Simulation summary

At the r2SCAN level, Hf4ZrTiN4O6 (Cm, #8) (pressure: 6 GPa) shows a volume of 13.1 Å³/atom.
According to r2SCAN, Pt5Ag (P4/mmm, #123) has a density of 19.25 g/cm³, a mean distance to the nearest neighbour of 2.780 Å, a lattice constant a of 2.781 Å, a lattice constant c of 12.08 Å and a mean distance from the Ag site to its 12 nearest neighbours of 2.850 Å.
According to r2SCAN, PbHgS2 (Amm2, #38) (pressure: 4 GPa) has a density of states within about 0.2 eV of the Fermi level of 0.215 states/eV per atom and a mean Fermi velocity of 5.182 10⁵ m/s.
At the SevenNet-0 (machine-learned potential) level, Hf5Ga3 (P63/mcm, #193) (-0.8% isotropic strain within the (0001) plane) shows an energy relative to the unstrained cell of 1.341 meV/atom and a mean in-plane stress, positive in tension of -1.409 GPa.
At the rev-vdW-DF2 level, Ce2GeCl2 (P-3m1, #164) (pressure: 4 GPa) shows a density of states within about 0.2 eV of the Fermi level of 2.632 states/eV per atom, a spin polarisation near the Fermi level of 87.98 % and a largest spin moment on one atom of 0.806 μB.
At the N12-SX level, AsNS2F6 (C2/m, #12) shows a calculated smallest direct gap of 3.491 eV.
At the PBEsol level, α-Mg2V2O7 (-1% uniaxial deformation along [010]) shows a volume of 11.7 Å³/atom. When unstrained Mg2V2O7 (P21/c) is measured, the volume is 11.74 Å³/atom (diffraction).
At the WC level, CoNi5S8 (F-43m, #216) (+0.8% uniaxial deformation along [110]) shows a density of states within about 0.4 eV of the Fermi level of 0.595 states/eV per atom.